Calculated properties

Crystal, Space group, Case, Method, Remark, Result, lab value
cubic AlCoIrTi, "F-43m, No. 216", at a pressure of 8 GPa, DFT-r2SCAN, -, lowest optical phonon at the zone centre (negative if imaginary) 207.2 cm⁻¹, -
rhombohedral CsC2N2Br, "R-3m, No. 166", -, WC, -, lowest optical phonon at the zone centre (negative if imaginary) -42.50 cm⁻¹, -
rhombohedral RhZr3Hf2, "R-3m, No. 166", -, DFT-PBEsol, -, lowest optical phonon at the zone centre (negative if imaginary) 42.90 cm⁻¹; resistivity from phonons at 300 K (in the basal plane) 89.50 μΩ cm; resistivity from phonons at 300 K (along c) 51.58 μΩ cm; electron-phonon coupling constant λ 0.759; electrons' mean free path at 300 K 2.102 nm, -
tetragonal V2HfScP2, "I4mm, No. 107", -, DFT-HSE06, -, lowest optical phonon at the zone centre (negative if imaginary) 152.3 cm⁻¹, -
rhombohedral FeMnF6, "R-3, No. 148", -, DFT-r2SCAN, not the ground state, lowest optical phonon at the zone centre (negative if imaginary) -648.8 cm⁻¹, -
monoclinic ZnV, "P2_1/m, No. 11", -, PET-MAD-S 1.6 (machine-learned potential), -, lowest optical phonon at the zone centre (negative if imaginary) 114.1 cm⁻¹, -
Ca2ZnC3N6, C2/m, at 16 GPa, DFT-r2SCAN, -, lowest optical phonon at the zone centre (negative if imaginary) 30.07 cm⁻¹, -
tetragonal AuCrLu2C, "P4/mmm, No. 123", at a pressure of 4 GPa, DFT-PBEsol, -, lowest optical phonon at the zone centre (negative if imaginary) 62.08 cm⁻¹, -
trigonal Sc4SnS7, "P-3m1, No. 164", -, vdW-DF2, -, lowest optical phonon at the zone centre (negative if imaginary) 16.83 cm⁻¹, -
Rh2NiCu4, I4/mmm, -, DFT-PBEsol, -, lowest optical phonon at the zone centre (negative if imaginary) -70.52 cm⁻¹, -
Ag2O, Fm-3m, -, DFT-r2SCAN, -, lowest optical phonon at the zone centre (negative if imaginary) -125.6 cm⁻¹, -
tetragonal CdCa4Ba, "P4/mmm, No. 123", "biaxial ε_∥ = -3%, (001) plane", DFT-HSE06, -, lowest optical phonon at the zone centre (negative if imaginary) 34.83 cm⁻¹, -
tetragonal GaRhCa2N, "P4/mmm, No. 123", -, DFT-HSE06, -, lowest optical phonon at the zone centre (negative if imaginary) 23.50 cm⁻¹, -
H2HgF4, C2/m, at 6 GPa, HSE06+D3, -, lowest optical phonon at the zone centre (negative if imaginary) 114.1 cm⁻¹, -
clinosafflorite (cobalt diarsenide), -, +0.5% uniaxial strain parallel to [010], DFT-PBEsol, -, lowest optical phonon at the zone centre (negative if imaginary) 101.2 cm⁻¹; mean lattice thermal conductivity at 300 K 26.08 W/(m K); mean lattice thermal conductivity at 300 K with a single isotope of each element 26.08 W/(m K), "unstrained CoAs2 (P21/c): thermal conductivity 11.7 W/(m K) (polycrystal, 300 K, total thermal conductivity)"
trigonal As2O3 (diarsenic trioxide), "P31c, No. 159", -, DFT-HSE06, -, lowest optical phonon at the zone centre (negative if imaginary) 40.97 cm⁻¹, -